DFT-PBE predicts that the (11-20) surface of delta-WN [P-6m2] (7.2 Å film) has a density of states within about 0.2 eV of the Fermi energy of 0.640 states/eV per atom.
DFT-PBE gives MgMnGe [No. 129] a density of states within about 0.2 eV of the Fermi energy of 0.529 states/eV per atom, a spin polarisation near the Fermi level of -27.02 % and a highest spin magnetic moment among all atomic sites of 2.083 μ_B. As measured, it has an ordered moment of 3.3 μB (powder, for Mn, 2 K, neutron diffraction).
DFT-PBE gives AlCu [No. 187] a density of states within about 0.2 eV of the Fermi energy of 0.239 states/eV per atom.
DFT-PBE gives the (11-20) surface of BaPtSb [P-6m2] (6.9 Å film) a density of states within about 0.2 eV of the Fermi energy of 1.020 states/eV per atom.
DFT-PBE gives SrAlGe(11-20) [No. 187] (4.3 Å thick layer) a density of states within about 0.2 eV of the Fermi energy of 0.990 states/eV per atom.
DFT-PBE predicts that ordered NiGe0.5Si0.5(010) [No. 26] (17.2 Å thick layer) has a density of states within about 0.2 eV of the Fermi energy of 0.453 states/eV per atom.
DFT-r2SCAN gives a film with its surfaces parallel to the (100) planes of VReSi4 (approximately 8 Å in thickness, {001}-oriented in the parent tetragonal frame, tin in place of the outermost silicon) a density of states within about 0.2 eV of the Fermi energy of 0.603 states/eV per atom.
rev-vdW-DF2 predicts that a film with its surfaces parallel to the (001) planes of GeO2 (thickness ≈ 9 Å, S substituted for the outermost O) has a density of states within about 0.2 eV of the Fermi energy of 0.082 states/eV per atom.
DFT-PBE predicts that WGeSi [I4mm] has a density of states within about 0.2 eV of the Fermi energy of 0.165 states/eV per atom and an average Fermi velocity of 4.958 10⁵ m/s.
DFT-PBE predicts that BeNi3Al2(010) [No. 65] (12.0 Å thick layer) has a density of states within about 0.2 eV of the Fermi energy of 0.499 states/eV per atom.
PBEsol+D3 gives TlBi(110) [No. 216] (14.5 Å thick layer) (remark: doubtful: the cells may differ in a second way, such as a distortion that only some of them made, so their differences needn't come from the stated change) a density of states within about 0.2 eV of the Fermi energy of 0.179 states/eV per atom.
AM05 predicts that a film with its surfaces parallel to the (110) planes of BN (thickness ≈ 9 Å, In substituted for the outermost B) has a density of states within about 0.2 eV of the Fermi energy of 0.234 states/eV per atom.